DFT results

| Formula | Space group | Theory | K_0 [GPa] | observed |
|---|---|---|---|---|
| AgCu4Sr | Cmmm | r²SCAN | 87 | - |
| Ni6SbZn | P-6m2 | r²SCAN | 188 | - |
| Mo6SiZn | Pm-3 | r²SCAN | 252 | - |
| Co5GaY5 | Cmcm | r²SCAN+rVV10 | 81 | - |
| TiRu3O8 | Immm | r²SCAN | 255 | - |
| CsCl-type AgY | - | r²SCAN | 73 | bulk modulus = 70.1 GPa (single crystal, from measured single-crystal elastic constants) |
| Hf2InNb | P4/mmm | r²SCAN+rVV10 | 119 | - |
| Be2DyNi3 | P6/mmm | r²SCAN | 147 | - |
| InScTe3 | Pnma | r²SCAN+rVV10 | 22 | - |
| Ag2HgS2Se2Sn | C2 | r²SCAN+rVV10 | 42 | - |
| calcium sulfosilicate | Pnma | r²SCAN | 80 | - |
| Al2Co3Hf | P-3m1 | r²SCAN | 164 | - |
| BiCaPd | Pnma | r²SCAN+rVV10 | 69 | - |
| Hf2O6Ti | C2/c | r²SCAN | 242 | - |
| As4Se4Si | P-3m1 | r²SCAN+D4 | 36 | - |
| LiBO2 | I-42d | r²SCAN | 172 | - |
| AlMgY3 | Cmcm | PBEsol | 53 | - |
| dihafnium sulfide | Pnnm | r²SCAN | 144 | - |
| α-copper(II) orthovanadate | P-1 | r²SCAN+U | 78 | bulk modulus = 52 GPa (high-pressure synchrotron X-ray diffraction) |
| HfCoAl2 | Cmcm | r²SCAN | 148 | - |
| AuBa6Rh2 | P-31m | r²SCAN | 20 | - |
| In3Sr4 | R-3 | r²SCAN | 27 | - |
| Nd3AlGe3 | Cmcm | r²SCAN | 77 | - |
| Bi2CdO2Se2 | P-4m2 | r²SCAN+rVV10 | 78 | - |
| delta-TaN | Fm-3m | r²SCAN+rVV10 | 361 | TaN (phase not stated): bulk modulus = 288 GPa |
| Y2AuGe | Amm2 | r²SCAN | 87 | - |
| O3TiV | R3c | r²SCAN+U | 195 | - |
| Hg5Se4S | P3m1 | r²SCAN+rVV10 | 54 | - |
| O7Si2Ti2 | C2/m | r²SCAN+rVV10 | 180 | - |
| FeGaMn4 | C2/m | r²SCAN | 99 | - |
| ordered AlSb0.5P0.5 | I-42d | r²SCAN+rVV10 | 73 | - |
| N2O11Zr7 | P1 | r²SCAN | 205 | - |